DFT results

GeSSe (Cc, no. 9) (uniaxial strain ∥ [001]: -3%) was studied in DFT-r2SCAN, where its calculated E_gap equals 2.29 eV. cadmium pyroborate (Cd2B2O5) (P-1, no. 2) ((010) biaxial strain, ε = +1%) was studied in DFT-PBE, where its longest Cd–X distance (X = first-shell neighbor) equals 2.599 Å and its ε_⊥ (normal to the (010) plane) equals -1.112 %. Within DFT-PBEsol, a 2D form of W3S5Te (-0.75% in-plane biaxial strain) is found to have a mean NN distance of 2.426 Å, a thickness excluding van der Waals radii of 3.577 Å, a shortest bond length from W to its first coordination sphere of 2.385 Å and a longest W–X distance (X = first-shell neighbor) of 2.702 Å. Sn6Si5C (P3m1, no. 156) was studied in DFT-PBEsol, where its density of states within about 0.4 eV of the Fermi energy equals 0.263 states/eV per atom. A 2D form of ReWNbS6 was studied in DFT-PBEsol, where its EA equals 4.48 eV. Within PET-MAD-S 1.6 (machine-learned potential), NbK6AsSe8 (R3, no. 146) is found to have a bulk modulus K of 17 GPa. Sn6In3PdAu2 (Cm, no. 8) was studied in MACE-MPA-0 (machine-learned potential), where its polycrystalline shear modulus in the Voigt-Reuss-Hill approximation equals 7.90 GPa and its E_VRH equals 22.42 GPa. tetragonal potassium hexabromostannate (P4/mnc, no. 128) was studied in PW91 (remark: doubtful: it includes the strain energy of another functional's geometry), where its formation enthalpy equals -1.30 eV/atom. When K2SnBr6 (phase not stated) is measured, the formation enthalpy is -1218 kJ/mol (298 K). Within DFT-PBE, L10 IrV (P4/mmm) is found to have a density of states within about 0.4 eV of the Fermi energy of 1.090 states/eV per atom. Within DFT-PBE, PbCs2BrI5 (I4mm, no. 107) is found to have a calculated E_gap of 0.00 eV. Within DFT-PBEsol, Pd5AuSn2 (Amm2) is found to have a D_calc of 12.49 g/cc, a mean NN distance of 2.783 Å, a lattice constant a of 4.629 Å, a lattice parameter b of 5.723 Å, a unit-cell parameter c of 9.699 Å and a mean Pd-site bond distance (CN = 12) of 2.832 Å. Rh2ThSi2 (I4/mmm, no. 139) was studied in PBEsol+SOC, where its density of states within about 0.2 eV of the Fermi energy equals 0.537 states/eV per atom. Within DFT-PBE, Co2GeSi (P4/mmm, no. 123) (pressurized to 8 GPa) is found to have a density of states within about 0.2 eV of the Fermi energy of 0.511 states/eV per atom, a mean Fermi velocity ⟨v_F⟩ of 3.928 10⁵ m/s, a spin polarisation near the Fermi level of -6.16 % and a largest local magnetic moment (spin contribution) of 0.441 μ_B. Within DFT-PBE, MnSbSe2I (C2/m) (no spin) is found to have a lattice constant a of 13.50 Å, a lattice parameter b of 3.827 Å, a unit-cell parameter c of 9.302 Å, a D_calc of 6.389 g/cc and a mean NN distance of 2.546 Å. Measurements on MnSbSe2I (C2/m) find a = 13.319, b = 4.036, c = 10.105 Å (153 K, X-ray diffraction, on the paper's own axes). InAl3Sb4 (R3m) (on the lattice of InGa3Sb4) was studied in DFT-PBE, where its calculated smallest direct gap equals 0.607 eV. Within WC, a 2D form of TaCrTe4 is found to have a net magnetic moment μ of 0.44 Bohr magnetons per atom. cubic germanium selenide (pressurized to 4 GPa) was studied in DFT-r2SCAN, where its V/N equals 21.0 Å3/atom. When GeSe (Pnma) at ambient pressure is measured, the volume is 22.91 Å³/atom (diffraction). Ga4Se3S (P3m1, no. 156) ((0001) biaxial strain, ε = -2%) was studied in r²SCAN+D3(BJ), where its calculated E_gap equals 1.63 eV. cubic barium zirconate (uniaxial strain ∥ [111]: -0.5%) was studied in RPBE, where its E_strain equals 0.289 meV/atom and its uniaxial tensile stress (negative in compression) equals -1.054 GPa. Within PET-OMAD-S (machine-learned potential), GeBiSbSe4 (I-4m2) is found to have a V/N of 25.9 Å3/atom. Within HSE06@PBE, cubic LAO (Pm-3m, no. 221) ((111) biaxial strain, ε = -1.2%) is found to have a calculated E_gap of 5.18 eV. Experimentally, unstrained LaAlO3 (R-3c) has a band gap of 5.6 eV (single crystal, optical measurement). Within DFT (LDA), HfSn2GeAs4 (Cm, no. 8) is found to have a calculated E_gap of 0.00 eV. Mo4ZrHfN6 (P312, no. 149) ((0001) biaxial strain, ε = -0.5%) was studied in DFT-r2SCAN, where its calculated E_gap equals 0.00 eV. AlInN2 (P3m1, no. 156) ((0001) biaxial strain, ε = +1.5%) was studied in r²SCAN+D3(BJ), where its average electron effective mass equals 0.17 m_e.